[r²SCAN] trigonal lithium hexafluorohafnate (P-31m), at 9 GPa: lattice constant a = 4.754 Å, unit-cell parameter c = 4.507 Å, density = 5.766 g/cc, ⟨dNN⟩ = 1.920 Å, shortest center-to-vertex distance in the F coordination polyhedron = 1.911 Å, maximum distance from F to its first-shell neighbors = 1.991 Å [measured: Li2HfF6 (Li2ZrF6 type, P-31m) at ambient pressure: a = 4.969, c = 4.637 Å]
[HSE06] cubic SrPbGe2O6 (Fm-3m): lattice constant a = 7.635 Å, density = 8.000 g/cc, ⟨dNN⟩ = 2.067 Å, shortest center-to-vertex distance in the O coordination polyhedron = 1.909 Å, maximum distance from O to its first-shell neighbors = 1.909 Å
[PBEsol] tetragonal PbSnSeTe (P4mm), -3% uniaxial strain along [001]: lattice constant a = 4.394 Å, unit-cell parameter c = 12.09 Å, density = 7.576 g/cc, ⟨dNN⟩ = 2.968 Å, shortest center-to-vertex distance in the Se coordination polyhedron = 2.915 Å, maximum distance from Se to its first-shell neighbors = 3.108 Å
[rev-vdW-DF2] trigonal TiReS4 (P-3m1), at 4 GPa: lattice constant a = 3.229 Å, unit-cell parameter c = 22.64 Å, density = 5.885 g/cc, ⟨dNN⟩ = 2.396 Å, shortest center-to-vertex distance in the Ti coordination polyhedron = 2.387 Å, maximum distance from Ti to its first-shell neighbors = 2.418 Å
[HSE06+D3] CO2 (Pa-3), at 3 GPa: lattice constant a = 5.305 Å, density = 1.958 g/cc, ⟨dNN⟩ = 1.160 Å, shortest center-to-vertex distance in the C coordination polyhedron = 1.160 Å, maximum distance from C to its first-shell neighbors = 1.160 Å, relative change in volume ΔV/V0 = -18.40 % [measured: CO2 (cubic, molecular centres on fcc lattice, Pa-3): a = 5.56 Å; CO2 (dry ice, Pa-3) at ambient pressure: density = 1560 kg/m³, or 1.56 g/cm³]
[PBEsol] K5AuAs2 (R-3m): lattice constant a = 5.666 Å, unit-cell parameter c = 27.01 Å, density = 3.597 g/cc, ⟨dNN⟩ = 3.060 Å
[r²SCAN] BaCa3Sn2Sb4 (C2): lattice constant a = 8.689 Å, cell parameter along the b axis = 9.402 Å, unit-cell parameter c = 8.669 Å, density = 5.198 g/cc, ⟨dNN⟩ = 3.179 Å, β (conventional cell) = 117.6 degrees
[r²SCAN] monoclinic Ba2LaTaO6 (C2/m), +0.5% uniaxial strain along [100]: lattice constant a = 10.59 Å, cell parameter along the b axis = 6.089 Å, unit-cell parameter c = 6.174 Å, density = 7.069 g/cc, ⟨dNN⟩ = 2.181 Å, shortest center-to-vertex distance in the La coordination polyhedron = 2.382 Å
[HSE06] monoclinic Ag2CdSiS3Te (Cm), +2.4% biaxial strain in the (001) plane: lattice constant a = 8.451 Å, cell parameter along the b axis = 8.168 Å, unit-cell parameter c = 7.058 Å, density = 4.842 g/cc, ⟨dNN⟩ = 2.353 Å, shortest center-to-vertex distance in the Te coordination polyhedron = 2.523 Å
[r²SCAN] tetragonal Zr5Cu3 (P4/mmm), +1% biaxial strain in the (001) plane: lattice constant a = 3.242 Å, unit-cell parameter c = 14.41 Å, density = 7.091 g/cc, ⟨dNN⟩ = 2.847 Å, shortest center-to-vertex distance in the Zr coordination polyhedron = 2.820 Å, maximum distance from Zr to its first-shell neighbors = 3.426 Å
[r²SCAN] orthorhombic Y2CuGe6 (Amm2), +2% uniaxial strain along [010]: lattice constant a = 4.071 Å, cell parameter along the b axis = 4.084 Å, unit-cell parameter c = 21.25 Å, density = 6.365 g/cc, ⟨dNN⟩ = 2.552 Å, shortest center-to-vertex distance in the Ge coordination polyhedron = 2.314 Å [measured: Y2CuGe6 (Amm2): a = 4.107, b = 3.995, c = 20.937 Å (polycrystal, powder X-ray diffraction, on the paper's own axes)]
[r²SCAN] MgZrCo2 (Fm-3m): lattice constant a = 6.122 Å, density = 6.755 g/cc, ⟨dNN⟩ = 2.651 Å
[r²SCAN] Nb7C2N5 (Immm), -2% biaxial strain in the (010) plane: lattice constant a = 3.060 Å, cell parameter along the b axis = 4.444 Å, unit-cell parameter c = 21.78 Å, density = 8.345 g/cc, ⟨dNN⟩ = 2.168 Å, shortest center-to-vertex distance in the N coordination polyhedron = 2.163 Å
[rev-vdW-DF2] monoclinic ordered Hf0.5Zr0.5VSe4 (P2/m), at 1 GPa: lattice constant a = 6.180 Å, cell parameter along the b axis = 3.573 Å, unit-cell parameter c = 11.82 Å, density = 6.384 g/cc, ⟨dNN⟩ = 2.586 Å, shortest center-to-vertex distance in the Hf coordination polyhedron = 2.641 Å
[r²SCAN] orthorhombic SrNiGe2 (Cmcm), -2.4% biaxial strain in the (010) plane: lattice constant a = 4.300 Å, cell parameter along the b axis = 17.53 Å, unit-cell parameter c = 4.078 Å, density = 6.301 g/cc, ⟨dNN⟩ = 2.587 Å, shortest center-to-vertex distance in the Ge coordination polyhedron = 2.381 Å [measured: SrNiGe2 (Cmcm): a = 4.429, b = 17.42, c = 4.2 Å (single crystal, single-crystal X-ray diffraction, on the paper's own axes)]
[r²SCAN] hexagonal La5ZnPb3 (P63/mcm), -1.6% biaxial strain in the (0001) plane: lattice constant a = 9.666 Å, unit-cell parameter c = 7.107 Å, density = 7.979 g/cc, ⟨dNN⟩ = 3.250 Å, shortest center-to-vertex distance in the Pb coordination polyhedron = 3.272 Å, maximum distance from Pb to its first-shell neighbors = 3.731 Å
[HSE06] triclinic CuMnO2 (P-1), -2% uniaxial strain along [100]: lattice constant a = 2.822 Å, cell parameter along the b axis = 3.182 Å, unit-cell parameter c = 5.916 Å, density = 5.409 g/cc, ⟨dNN⟩ = 1.860 Å, shortest center-to-vertex distance in the Mn coordination polyhedron = 1.906 Å [measured: CuMnO2 (triclinic distorted delafossite, C-1 setting, P-1): a = 5.575, b = 2.88, c = 5.893 Å (2 K, neutron powder diffraction, on the paper's own axes); unstrained CuMnO2 (crednerite, C2/m): density = 5.3 g/cm³]
[r²SCAN] monoclinic Cs2PbZn2S4 (C2/m), +1.6% biaxial strain in the (001) plane: lattice constant a = 16.21 Å, cell parameter along the b axis = 4.163 Å, unit-cell parameter c = 8.099 Å, density = 4.743 g/cc, ⟨dNN⟩ = 2.667 Å, shortest center-to-vertex distance in the Pb coordination polyhedron = 2.961 Å
[rVV10] C6H8Al2O4 (P-1), +2% uniaxial strain along [001]: lattice constant a = 4.962 Å, cell parameter along the b axis = 5.070 Å, unit-cell parameter c = 8.409 Å, density = 1.666 g/cc, ⟨dNN⟩ = 1.157 Å, shortest center-to-vertex distance in the H coordination polyhedron = 0.980 Å
[HSE06] delafossite cuprous aluminate (R-3m), +1% uniaxial strain along [1-100]: lattice constant a = 2.872 Å, unit-cell parameter c = 16.93 Å, density = 5.079 g/cc, ⟨dNN⟩ = 1.875 Å, shortest center-to-vertex distance in the O coordination polyhedron = 1.864 Å, maximum distance from O to its first-shell neighbors = 1.920 Å [measured: unstrained CuAlO2 (delafossite, R-3m): a = 2.854, c = 16.926 Å (single crystal, hexagonal setting, single-crystal X-ray diffraction); unstrained CuAlO2 (rhombohedral, R-3m): density = 5.104 g/cm³ (X-ray)]
[HSE06] Bi2Ge2O7 (Fd-3m): lattice constant a = 10.14 Å, density = 8.609 g/cc, ⟨dNN⟩ = 2.003 Å, shortest center-to-vertex distance in the O coordination polyhedron = 1.932 Å, maximum distance from O to its first-shell neighbors = 2.195 Å
[HSE06+D3] BSe (R-3m), at 1 GPa: lattice constant a = 3.225 Å, unit-cell parameter c = 21.02 Å, density = 4.725 g/cc, ⟨dNN⟩ = 1.877 Å, shortest center-to-vertex distance in the Se coordination polyhedron = 2.072 Å, maximum distance from Se to its first-shell neighbors = 2.072 Å
[HSE06] monoclinic ordered Rb2Te0.5S0.5Se2 (Cm): lattice constant a = 11.13 Å, cell parameter along the b axis = 7.936 Å, unit-cell parameter c = 8.136 Å, density = 3.778 g/cc, ⟨dNN⟩ = 2.806 Å, β (conventional cell) = 91.86 degrees
[HSE06] orthorhombic scandium(III) sulfide (Fddd), at 1 GPa: lattice constant a = 7.373 Å, cell parameter along the b axis = 10.36 Å, unit-cell parameter c = 21.99 Å, density = 2.945 g/cc, ⟨dNN⟩ = 2.550 Å, shortest center-to-vertex distance in the Sc coordination polyhedron = 2.546 Å [measured: Sc2S3 (Fddd) at ambient pressure: density = 2.91 g/cm³]